Task: estimate the SevenNet-l3i5 (machine-learned potential) result for V$_3$B$_2$ in P4/mbm (biaxial ε$_∥$ = +0.8%, (001) plane).
Answer: atomic volume 10.0 A^3/atom
In experiments on unstrained V3B2 (P4/mbm), the volume is 10.02 Å³/atom (diffraction).

Task: estimate the r2SCAN+rVV10 result for CH$_8$N$_4$O$_4$Te in P$\bar{1}$ (biaxial ε$_∥$ = -2%, (100) plane).
Answer: atomic volume 9.0 A^3/atom